According to PBE+D3(BJ), sodium hydride in Fm-3m (under biaxial strain of +1% in the (001) plane) has a volume per atom of 13.5 Å3/atom. Measurements on unstrained NaH (Fm-3m) find a volume of 14.53 Å³/atom (diffraction).
At the PET-MAD-S 1.6 (machine-learned potential) level, As8 Nb1 Ta1 W2 in Cm shows a volume per atom of 17.7 Å3/atom.